Simulation summary

## NbS₂Se₂W (space group P3m1, No. 156)
GFN1-xTB (tight binding) results
density of states within about 0.4 eV of the Fermi level: 0.544 states/eV per atom

## S₄TaW (space group P3̄m1, No. 164), neutral antisite S on the W sublattice, simulation box of 36 atoms
PBE+D3(BJ) results
remark: doubtful
density of states within about 0.4 eV of the Fermi level: 0.420 states/eV per atom

## Ga6P5As (space group C2), (100) surface, 5.9 Å film
HSE06@PBE results
calculated smallest direct gap: 1.004 eV

## GaIn₅P₆ (space group P3m1, No. 156), neutral Ga interstitial, simulation box of 36 atoms
DFT (PBE) results
remark: doubtful
net spin moment of the cell: 0.333 μB
largest spin moment on one atom: 0.017 μB

## orthorhombic tridymite (silica) (space group C222₁, No. 20), (110)-oriented surface, 4.4 Å thick
DFT (PBE) results
electron affinity: 2.9 eV
observed: SiO2 (amorphous): electron affinity 0.9 eV (298 K)

## wurtzite BP (space group P63mc), (11-20) surface, 4.7 Å film
HSEsol results
ionization potential: 6.2 eV

## (100) AlGa₄P₅ surface (space group I4̄m2, No. 119), 3.9 Å thick
r2SCAN meta-GGA results
electron affinity: 3.7 eV

## Nb5SbO6 (space group I4/mmm)
DFT (PBEsol) results
density of states within about 0.4 eV of the Fermi level: 0.369 states/eV per atom
shear modulus (Hill average): 104.3 GPa
Young's modulus (Hill average): 268.0 GPa
highest zone-centre vibration of the computed cell: 617.0 cm⁻¹

## B₂CoFe (space group Pmc2₁, No. 26)
DFT (PBEsol) results
lattice constant a: 3.006 Å
lattice constant b: 3.903 Å
lattice constant c: 5.191 Å
density: 7.437 g/cm³
mean distance to the nearest neighbour: 1.950 Å
shortest distance between two atoms: 1.822 Å

## GeNi₂Si (space group Pmn2₁, No. 31)
DFT (PBEsol) results
lattice constant a: 3.376 Å
lattice constant b: 5.253 Å
lattice constant c: 5.636 Å
density: 7.246 g/cm³
mean distance to the nearest neighbour: 2.296 Å
shortest distance between two atoms: 2.258 Å

## AlGa₂O₆Sc (space group R3, No. 146), Zn-on-Al substitution, site fraction 1/4
DFT (PBE) results
lattice constant a: 5.112 Å
lattice constant c: 13.73 Å
mean distance from the doped site to its 6 nearest neighbours: 2.116 Å
change in volume per atom: 1.831 %

## VMn2Al (space group Fm-3m)
DFT-LDA results
remark: doubtful
density of states within about 0.4 eV of the Fermi level: 0.863 states/eV per atom
spin polarisation near the Fermi level: -66.07 %
largest spin moment on one atom: 1.450 μB
observed: ordered moment 1.5 μB (for Mn, give or take 0.3, by neutron diffraction)

## calcium orthogermanate (space group P2₁/c, No. 14), N-on-O substitution (site 2 of 4), site fraction 1/16
HSE06 hybrid DFT results
calculated gap between filled and empty levels: 2.593 eV
net spin moment of the cell: 1 μB
largest spin moment on one atom: 0.579 μB

## CInZr₂ MAX phase (space group P6₃/mmc, No. 194), Zn-on-In substitution, site fraction 1/8
DFT (PBEsol) results
lattice constant a: 3.325 Å
lattice constant c: 14.87 Å
mean distance from the doped site to its 12 nearest neighbours: 3.215 Å
change in volume per atom: -0.726 %

## Pb₄S₄SeSn (space group R3m, No. 160)
DFT (PBE) results
lattice constant a: 4.255 Å
lattice constant c: 52.13 Å

## (100) Ge₂NiZr surface (space group Pmn2₁, No. 31), 5.9 Å thick
DFT (PBEsol) results
work function: 4.2 eV

## (100) AlCo₂Pt surface (space group I4/mmm, No. 139), 5.5 Å thick
PET-OMat-S (machine-learned potential) results
surface energy: 2.1 J/m²

## Al₂AsSb (space group P3m1, No. 156), neutral As interstitial, simulation box of 48 atoms
DFT (PBEsol) results
largest shift of a host atom: 2.290 Å

## Mo3CrCN3 (space group P3m1)
r2SCAN meta-GGA results
density of states within about 0.4 eV of the Fermi level: 0.443 states/eV per atom

## (101̄0) hexagonal zinc selenide surface, 3.4 Å thick
HSEsol results
calculated smallest direct gap: 3.340 eV
observed: bulk ZnSe (wurtzite, P63mc): band gap 2.8 eV (0 K, direct)

## MgC2 (space group I4/mmm), (001) surface, 8.4 Å film
DFT (PBEsol) results
surface energy: 1.1 J/m²

## (100) As₂MoRbRu surface (space group I4̄m2, No. 119), 3.9 Å thick
DFT (PBE) results
surface energy: 1.0 J/m²

## Cd₁₃K (space group Fm3̄c, No. 226), Al-on-Cd substitution (12-fold site), site fraction 1/26
DFT (PBE) results
remark: doubtful: the k-mesh, or the interpolation on it, may be too coarse
density of states within about 0.4 eV of the Fermi level: 0.213 states/eV per atom

## AlMn₂Zn (space group P4/mmm, No. 123)
DFT (PBEsol) results
lowest optical phonon at the zone centre (negative if imaginary): 177.2 cm⁻¹

## AlAsIn₅NSb₄ (space group Pm, No. 6)
r2SCAN meta-GGA results
density: 5.588 g/cm³
mean distance to the nearest neighbour: 2.513 Å
lattice constant a: 7.564 Å
lattice constant b: 4.335 Å
lattice constant c: 10.67 Å
β of the conventional cell: 90.47 °

## rock-salt CaSe (space group Fm-3m), (110) surface, 6.2 Å film
MS2 results
ionization potential: 4.1 eV

## K2MgH2F2 (space group I4/mmm), (001) surface, 13.3 Å film
DFT (PBE) results
remark: doubtful: it includes the strain energy of another functional's geometry
surface energy: 0.1 J/m²

## PbSn4Se5 (space group I4/mmm), (110) surface, 9.0 Å film
DFT (PBEsol) results
electron affinity: 3.9 eV

## Zr5C2N3 (space group R-3m), Hf substituting for Zr (site 3 of 3), 20% Hf
BLYP results
density of states within about 0.4 eV of the Fermi level: 0.253 states/eV per atom

## AlB2N3 (space group Cmc21)
MACE-MPA-0+D3(BJ) (machine-learned potential) results
volume: 7 Å³ per atom

## demicheleite-(I) (bismuth sulfoiodide), Se-on-S substitution, site fraction 1/8
PBE+D3 results
remark: doubtful: it includes the strain energy of another functional's geometry
substitution energy: 0.1 eV

## MgTiO3 (space group C2/m)
DFT (PBEsol) results
static dielectric constant: 25
observed: MgTiO3 (R-3): static permittivity 17 (ceramic, at 1 MHz)